Computed values

| compound | symmetry | system | lab value | functional | remark | result |
|---|---|---|---|---|---|---|
| Ti3Rh2Cu2Al | Pmm2 | +0.8% biaxial strain in the (001) plane | - | DFT (LDA) | - | density of states within about 0.2 eV of the Fermi level 0.924 states/eV per atom |
| hexasodium disilicate | No. 13 | - | - | optB88-vdW | doubtful | hole mass (harmonic mean over directions) 6.707 m_e |
| CrNbN2 | No. 8 | - | - | DFT-r2SCAN | doubtful: it includes the strain energy of another functional's geometry | formation energy -1.06 eV/atom |
| CaBi2S4 | No. 166 | - | - | rev-vdW-DF2 | without LO-TO splitting | highest zone-center phonon 272 cm-1 |
| C8H12N4 | P-1 | +2.4% uniaxial strain along [001] | unstrained C8H12N4 (P-1): volume = 9.86 Å³/atom (183 K, diffraction) | HSE06+D3 | - | volume 9.5 Å³/atom |
| Fe5Al3 | No. 65 | under uniaxial strain of +0.75% in the [001] direction | - | DFT-r2SCAN | doubtful: it relaxed to a cell whose proportions differ from the given one's by over 8% | magnetic moment 1.52 μB/atom |
| Zn2PbS3 | P-3m1 | - | - | SCAN | - | calculated smallest direct gap 1.280 eV |
| C4H4GaI3N2 | P-1 | - | volume = 19.56 Å³/atom (123 K, diffraction) | PET-MAD-S 1.6+D3(BJ) (machine-learned potential) | - | volume 19.4 Å³/atom |